Computed values

PrSeF (No. 129), in the unit cell of PrSF | PBEsol (remark: without LO-TO splitting) | highest Γ-point phonon frequency: 319 cm^-1
disodium diselenide (NaSe) (No. 2) | HSE06 | calculated minimum direct energy gap: 2.150 eV
Sr4N2Se (No. 63) | PET-OMat-S (machine-learned potential) | average volume per atom: 25 Å³/atom
Sc3RuAg2 (No. 123) | PET-OMat-S (machine-learned potential) | shear modulus (VRH average): 38.60 GPa | Young's modulus (Voigt–Reuss–Hill average): 101.6 GPa | second-order elastic constant C11: 150.0 GPa | second-order elastic constant C12: 66.02 GPa | second-order elastic constant C13: 70.25 GPa | second-order elastic constant C33: 119.7 GPa
mercuric fluorosilicate (HgSiF6) (No. 148) | PET-OMat-S (machine-learned potential) | average volume per atom: 14 Å³/atom
Ag2HgGeTe4 (No. 121) | rev-vdW-DF2 | average volume per atom: 34 Å³/atom
BiMoN3 (No. 63) | PBEsol (remark: doubtful: two programs disagree under PBEsol) | formation energy from the elements: 0.1 eV/atom
Cs2KMoBr6 (No. 225) | HSEsol | magnetic moment per atom: 0.3 Bohr magnetons per atom
barium aluminum niobate (Ba2AlNbO6) (No. 225), pressurized to 3 GPa | r²SCAN | average volume per atom: 12 Å³/atom
dhcp Pd (P63/mmc), -1.6% uniaxial strain along [11-20] | HSE06 (remark: without LO-TO splitting) | highest Γ-point phonon frequency: 218 cm^-1
Ru3RhAl4 (No. 65) | PBEsol | θD from elastic constants: 532.4 K
Hg7S6Se (No. 160) | PET-OMAD-S+D3(BJ) (machine-learned potential) (remark: without LO-TO splitting) | highest Γ-point phonon frequency: 294 cm^-1
La2GeSi (No. 26) | r²SCAN | formation energy from the elements: -0.9 eV/atom
CdHg3TeSe3 (No. 8) | r2SCANh | calculated VBM–CBM gap: 0.2 eV
magnesium indium selenide (MgIn2Se4) (No. 121) | r²SCAN | lowest optical-branch frequency at the BZ center (negative for an imaginary mode): 65.25 cm^-1
RbCdYBr6 (No. 149) | r²SCAN | ε(0): 7
gadolinium orthogallate (GdGaO3) (No. 167), in the unit cell of GdAlO3 | r²SCAN (remark: without LO-TO splitting) | highest Γ-point phonon frequency: 834 cm^-1
Mg3Pd6Ag2Au (C2/m), +1.6% biaxial strain in the (001) plane | r²SCAN | calculated VBM–CBM gap: 0.0 eV
SnSi4Ge2C (No. 6), biaxial ε∥ = +1%, (001) plane | r²SCAN | DOS within ~0.2 eV of EF: 0.098 states/eV per atom | total energy per atom referenced to zero strain: 2.365 meV/atom | average in-plane stress (σxx + σyy)/2 (tensile > 0): 1.913 GPa
BaCa4Te5 (No. 12) | r²SCAN | vt (polycrystal): 2.291 km s⁻¹ | θD from elastic constants: 231.8 K
wurtzite gallium(III) phosphide (No. 186), biaxial ε∥ = +1%, (11-20) plane | HSE06 | calculated VBM–CBM gap: 2.1 eV; vs lab value: GaP (P63mc): band gap 2.19 eV (nanostructure, film, 10 K, photoluminescence excitation)
Lu2BiSbO6 (R3) | r²SCAN | average volume per atom: 17 Å³/atom
CaLa2Te3 (P-3m1) | SevenNet-l3i5 (machine-learned potential) | lowest optical-branch frequency at the BZ center (negative for an imaginary mode): 54.38 cm^-1
K3Sb (P63/mmc) | HSE06@PBE | calculated minimum direct energy gap: 1.033 eV; vs lab value: band gap 1.1 eV (hexagonal, n-type photocathode)
InB4NAs4 (No. 160) | PET-MAD-S 1.6 (machine-learned potential) | lowest optical-branch frequency at the BZ center (negative for an imaginary mode): 61.51 cm^-1
MnFeZn4 (No. 123), +0.8% uniaxial strain parallel to [100] | PET-OMat-S (machine-learned potential) | total energy per atom referenced to zero strain: 0.248 meV/atom | uniaxial stress σ (positive in tension): 0.683 GPa
Ra3SrO4 (Cmmm) | r²SCAN | formation energy from the elements: -2.6 eV/atom
Ru3Al5 (No. 38), in the unit cell of Ag3Al5 | r2SCAN+SOC | DOS within ~0.2 eV of EF: 0.704 states/eV per atom
IrCuIn2 (No. 47) | PBEsol | DOS within ~0.2 eV of EF: 0.370 states/eV per atom | mean Fermi velocity ⟨vF⟩: 6.406 10⁵ m/s | shear modulus (VRH average): 41.94 GPa | Young's modulus (Voigt–Reuss–Hill average): 114.7 GPa | isotropically averaged Drude plasma energy: 5.497 eV | orientationally averaged ρλ figure of merit: 12.84 10⁻¹⁶ Ω m²
CsKPdCl4 (No. 47), biaxial ε∥ = -3%, (001) plane | PET-MAD-S 1.6 (machine-learned potential) | average volume per atom: 32 Å³/atom
Ga2SiSe (I-42d), +1% biaxial strain in the (100) plane, other dimensions held | LDA | total energy per atom referenced to zero strain: 1.935 meV/atom | average in-plane stress (σxx + σyy)/2 (tensile > 0): 1.452 GPa
MgCdZnO3 (P3m1), +1.5% uniaxial strain along [1-100], other dimensions held | r²SCAN | calculated minimum direct energy gap: 0.974 eV